According to HSE06, Ru₂VZn in P4/mmm (under 16 GPa) has a minimum optical phonon frequency ω_min at the Γ point (imaginary modes negative) of 132.4 1/cm.
At the HSE06 level, WMoPt2 in P4/mmm shows a θ_D from the mean sound velocity of 401.7 K.
According to r²SCAN+D3(BJ), C₂H₆Zn in P2₁/c (under 0.5 GPa) has an atomic volume of 8.9 Å3/atom.
According to PBEsol, Cu₂NiW in I4/mmm has a ΔE_f of 0.31 eV/atom.
According to HSE06, PbSeSn₄Te₄ in I4mm ((100) plane strained biaxially by +1%) has a calculated direct band gap of 0.488 eV.
According to HISS+SOC, ordered In₀.₇₅Ga₀.₂₅Se₀.₂₅S₀.₇₅ in Pm ((001) plane strained biaxially by -2%) has an atomic volume of 24.4 Å3/atom.
At the LAK level, GaKSe₂ in I4̄2d shows an atomic volume of 29.7 Å3/atom.
At the PET-OMAD-S (machine-learned potential) level, Mg₅P₄Sr in P3̄m1 shows a bulk modulus B of 58 GPa.
At the HSE06 level, Ag₂SeTe₂ in C2/m shows an average DOS within approximately ±0.2 eV of the Fermi level of 0.359 states/eV per atom, a shear modulus (VRH average) of 6.40 GPa, a VRH-averaged elastic modulus E of 18.45 GPa, an isotropic Poisson ratio (VRH) of 0.443, a polycrystalline P-wave velocity of 2.992 km s⁻¹ and a S-wave velocity of the polycrystalline material of 0.959 km s⁻¹.
According to HSE06, Ga₂Se₃ in R3̄c has an atomic volume of 21.4 Å3/atom. As measured, Ga2Se3 (Cc) has a volume of 24.56 Å³/atom (diffraction).
At the vdW-DF3-opt1 level, BaHf₂O₆Pb in Cm shows an atomic volume of 15.7 Å3/atom.
According to HSE06, PtTe2 in P-3m1 (-0.8% biaxial strain in the (0001) plane) has an atomic volume of 25.2 Å3/atom. Experiment gives unstrained PtTe2 (P-3m1) a volume of 24.43 Å³/atom (diffraction).
According to vdW-DF3-opt2, GeSi₅ in I4̄m2 (under 2 GPa) has an atomic volume of 20.2 Å3/atom.
At the PBEsol level, AlInMn in Pmmm shows a S-wave velocity of the polycrystalline material of 3.102 km s⁻¹ and a θ_D from the mean sound velocity of 391.4 K.
According to r2SCAN, ordered ZnSe₀.₅S₀.₅ in P4̄m2 (1/1 superlattice) has a calculated band gap E_g of 2.17 eV.
According to r²SCAN+D3(BJ), BrCl₂Na₃ in P3̄m1 has a calculated band gap E_g of 5.01 eV.
At the PBEsol level, AlCoNiTi in Pmmm shows an isotropic Poisson ratio (VRH) of 0.325, a polycrystalline P-wave velocity of 6.580 km s⁻¹, a S-wave velocity of the polycrystalline material of 3.351 km s⁻¹ and a θ_D from the mean sound velocity of 486.0 K.
According to PBEsol, ordered Cs₀.₇₅K₀.₂₅HS in R3m has a S-wave velocity of the polycrystalline material of 1.095 km s⁻¹ and a θ_D from the mean sound velocity of 120.9 K.
According to PBEsol, C₂GaHf₄Se in P6̄m2 has an electrical resistivity at 300 K of 17.9 μΩ-cm.
According to RPA@r²SCAN, Mo₂Si in I4/mcm has a ΔE_f of -0.28 eV/atom.
According to MACE-MPA-0 (machine-learned potential), Au₂HfMgSi₂ in P6̄m2 has a C44 of 53.89 GPa, an isotropic Poisson ratio (VRH) of 0.300, a polycrystalline P-wave velocity of 4.100 km s⁻¹, a S-wave velocity of the polycrystalline material of 2.193 km s⁻¹ and a θ_D from the mean sound velocity of 281.0 K.
According to OFR2, Ti2WNi in P4/mmm has an average DOS within approximately ±0.2 eV of the Fermi level of 0.900 states/eV per atom and a Fermi velocity averaged over the Fermi surface of 3.374 10⁵ m/s.
At the PBEsol level, HKSe in R3m shows a minimum optical phonon frequency ω_min at the Γ point (imaginary modes negative) of 89.54 1/cm, a mean high-frequency relative permittivity of 3.353, a long-wavelength refractive index n_∞ averaged over polarisation directions of 1.831 and a double refraction (n_e − n_o) of -0.063.
At the PET-OMat-S (machine-learned potential) level, cubic BaFeO3 in Pm-3m (-1.2% biaxial strain in the (111) plane) (remark: without LO-TO splitting) shows a highest phonon wavenumber at q = 0 (without LO–TO splitting) of 446 1/cm.
At the MACE-MPA-0 (machine-learned potential) level, Cd4Al3GaAs4O4 in P1 shows a minimum optical phonon frequency ω_min at the Γ point (imaginary modes negative) of 46.22 1/cm.
According to PBEsol, A15 Nb₃Rh (remark: without LO-TO splitting) has a highest phonon wavenumber at q = 0 (without LO–TO splitting) of 285 1/cm.
At the optPBE-vdW level, La₂MgO₆Sn in R3̄ (+0.8% uniaxial strain parallel to [0001]) shows an atomic volume of 13.3 Å3/atom.
According to HSE06, AgCuFr₂OS₃ in Cm has a ρ_calc of 4.340 g/cm³, a mean distance to the closest neighbouring atom of 2.339 angstrom, a cell length a of 13.87 angstrom, a lattice constant b of 6.143 angstrom, a c of 6.572 angstrom and an angle β between the conventional lattice vectors a and c of 94.20 °.
According to PBE0, BeMnO₄Zn₂ in I4̄2m has a calculated band gap E_g of 2.90 eV.
According to evGW0@r²SCAN, C₂Sr-II has a calculated band gap E_g of 4.53 eV.
According to HSE06, CrB-type CaSi in Cmcm (-2% uniaxial strain along [100]) has an average DOS within approximately ±0.2 eV of the Fermi level of 0.333 states/eV per atom, a Fermi velocity averaged over the Fermi surface of 4.556 10⁵ m/s, an E_strained − E_unstrained of 2.778 meV per atom and a σ_uniaxial (tensile > 0) of -1.867 GPa.
According to r2SCAN, Be₂CdCsO₄Rb in Cm has a mean Be-site bond distance (CN = 4) of 1.723 angstrom.